First-principles data

Within r2SCAN+D3(BJ), C2H8MgN2O4Se2 [P2_1/c] (at 8 GPa) is found to have an electron band mass of 1.10 m₀.
La2BiAlO6 [I4/m] was studied in HSE06, where its computed band-gap energy equals 2.67 eV.
Cd4SSe2Te [I-42m] was studied in PBEsol, where its mass density equals 5.552 g/cm^3, its average nearest-neighbour interatomic distance equals 2.595 Å, its length of lattice vector a equals 6.130 Å, its unit-cell parameter c equals 12.21 Å and its average distance from the Cd site to its 4 nearest neighbors equals 2.654 Å.
Within HSE06+D3(BJ), HNiS2 [Pmn21] (on the lattice of HRhS2) is found to have a computed band-gap energy of 0.00 eV.
Within HISS, Gd2Zn2Cu [C2/m] is found to have a density of states within about 0.2 eV of the Fermi energy of 0.576 states/eV per atom, a near-E_F spin polarization of -0.14 % and a maximum local spin moment of 7.292 Bohr magnetons.
Within HSE06, AgAlGeS4 [I-4] is found to have a computed lowest direct bandgap of 3.447 eV, a direction-averaged hole mass m_h (harmonic mean) of 1.246 m₀ and a median of the energy distribution of optical transitions of 6.904 eV.
YOF [R-3m] (on the lattice of BiOF) was studied in GW (G₀W₀@PBE), where its computed band-gap energy equals 6.00 eV.
Within r2SCANh+SOC, HgS [P3m1] is found to have a volume of 25.5 Å3/atom. Measurements on HgS (F-43m) find a volume of 25.05 Å³/atom (diffraction).
Within AM05, VTi2Si2C5 [P3m1] is found to have a volume of 11.5 Å3/atom.
Ba3SrGe2O8 [Amm2] (+1.5% shear strain between [100] and [010]) was studied in HSE06, where its average nearest-neighbour interatomic distance equals 2.127 Å, its smallest first-neighbour distance of oxygen equals 1.855 Å and its largest O–ligand distance in the first coordination shell equals 1.992 Å.
AuBiTe [C2/c] (+2.4% biaxial strain in the (001) plane, other dimensions held) was studied in r2SCAN+D3(BJ)-ATM, where its E_strained − E_unstrained equals 8.527 meV per atom and its average of the two in-plane principal stresses (tension taken as positive) equals 1.819 GPa.
Nb2Se3 [P2_1/m] (+3.6% biaxial strain in the (100) plane, other dimensions held) was studied in PBEsol+D3(BJ)-ATM, where its density of states within about 0.2 eV of the Fermi energy equals 0.521 states/eV per atom, its E_strained − E_unstrained equals 32.42 meV per atom and its average of the two in-plane principal stresses (tension taken as positive) equals 6.937 GPa.
Within HSE06, Sr4SbAsBr2 [P2_1/m] is found to have a computed lowest direct bandgap of 1.585 eV.
Within HSE06, SnSi5C2 [Pmm2] (+5.4% shear strain between [010] and [100]) is found to have a computed band-gap energy of 0.00 eV.
IrSbP [P21/c] was studied in HSE06, where its volume equals 18.3 Å3/atom.
Within r²SCAN, NiAs-type PtBi [P63/mmc] is found to have a θ_D from the mean sound velocity of 178.5 K. Experimentally, PtBi (P63/mmc) has a Debye temperature of 158 K (from the low-temperature heat capacity, on a single crystal).
Within PET-MAD-S 1.6+D3(BJ) (machine-learned potential), ScInBr6 [Fm-3m] is found to have a bulk modulus B of 37 GPa.
Within PET-MAD-S 1.6 (machine-learned potential), Pb2Cd2SeTe3 [I4/mmm] is found to have a minimum optical phonon frequency ω_min at the Γ point (imaginary modes negative) of -50.77 1/cm.
Within r2SCAN+SOC, CaAgZnSi2 [F222] (I-4m2 order) is found to have a density of states within about 0.4 eV of the Fermi energy of 0.191 states/eV per atom.
ZrTeHI [R3m] was studied in HLE17, where its computed band-gap energy equals 1.53 eV.
Within LDA, Ba2Au3In4Ga [P-4m2] is found to have a density of states within about 0.2 eV of the Fermi energy of 0.548 states/eV per atom.
Within r²SCAN, CdCoC4N4Se4 [I-4] is found to have a computed band-gap energy of 1.82 eV.
Within PBEsol, MgAg2SnTe3Se [Amm2] (Cm order with 42% unlike pairs) is found to have a total energy with respect to the Cm configuration with 50% unlike-atom pairs of 6.371 meV per atom.
Within PBEsol, Sc3Ti3Rh4In6 [Amm2] is found to have a density of states within about 0.4 eV of the Fermi energy of 0.627 states/eV per atom.
Ti2S [P6_3/mmc] was studied in r²SCAN, where its mass density equals 4.405 g/cm^3, its average nearest-neighbour interatomic distance equals 2.467 Å, its length of lattice vector a equals 3.204 Å, its unit-cell parameter c equals 10.84 Å and its average distance from the Ti site to its 3 nearest neighbors equals 2.467 Å. Experimentally, Ti2S (Pnnm) has a density of 4.6 g/cm³.
BaCoF6 [R-3m] was studied in HSE06, where its computed band-gap energy equals 2.81 eV.
Within PBEsol, NpAlGa [P6/mmm] (+3.6% biaxial strain in the (0001) plane, other dimensions held) is found to have a density of states within about 0.4 eV of the Fermi energy of 1.583 states/eV per atom, a near-E_F spin polarization of 46.22 %, a maximum local spin moment of 3.407 Bohr magnetons, an E_strained − E_unstrained of 29.16 meV per atom and an average of the two in-plane principal stresses (tension taken as positive) of 6.627 GPa.
C2H8ClNOGe [P-1] (at 4.5 GPa) was studied in rev-vdW-DF2, where its direction-averaged hole mass m_h (harmonic mean) equals 2.149 m₀.
Hg2ZnSeTe2 [P3m1] (at 2 GPa) was studied in vdW-DF, where its volume equals 32.8 Å3/atom.
BiP [P21/m] (at 0.5 GPa) was studied in HSE06, where its computed band-gap energy equals 0.00 eV.
KCuPS4 [I-4] was studied in r²SCAN (remark: doubtful), where its electron band mass equals 1.21 m₀.
ZrW2C2 [Immm] was studied in PBEsol, where its minimum optical phonon frequency ω_min at the Γ point (imaginary modes negative) equals 141.6 1/cm.